Calculated properties

Within PBEsol, MgZn3TeS2Se in Amm2 is found to have a mean atomic volume of 22.9 A^3/atom.
Sb2 Te3 in P2_1/m, #11 was studied in HISS, where its mean atomic volume equals 35.3 A^3/atom. Experimentally, Sb2 Te3 (R-3m) has a volume of 31.97 Å³/atom (302 K, diffraction).
Co3 Ni2 Pd1 in P-6m2, #187 ((11-20)-plane biaxial strain: -1%) was studied in r2SCAN+rVV10, where its mean atomic volume equals 11.3 A^3/atom.
MoRh3Al2 in P4/mmm was studied in LDA, where its mean atomic volume equals 13.3 A^3/atom.
Ni1 Pt1 Te4 in C2/m, #12 was studied in r2SCAN+D3(BJ), where its mean atomic volume equals 23.7 A^3/atom.
Within PBEsol, Cs2 Mg1 S1 Te2 Zn1 in Cm, #8 is found to have a mean atomic volume of 34.0 A^3/atom.
Within r2SCAN, Ba3 Lu2 O7 in I4/mmm, #139 (12 GPa) is found to have a mean atomic volume of 15.2 A^3/atom.
Within PBEsol, Al6 O12 Te1 in R-3, #148 is found to have a mean atomic volume of 9.1 A^3/atom.
Within HSE06, Al1 Ru1 in P4_2/mmc, #131 is found to have a mean atomic volume of 13.9 A^3/atom. In the lab, Al1 Ru1 (Pm-3m) shows a volume of 13.39 Å³/atom (diffraction).
Within vdW-DF3-opt2, Co2 Ga3 Ni1 in P4/mmm, #123 is found to have a mean atomic volume of 11.8 A^3/atom.
Ba2 Hg1 Ni1 in R3m, #160 was studied in PBEsol, where its mean atomic volume equals 36.7 A^3/atom.
Bi1 Ga1 Te2 in C2/m, #12 was studied in LDA, where its mean atomic volume equals 29.1 A^3/atom.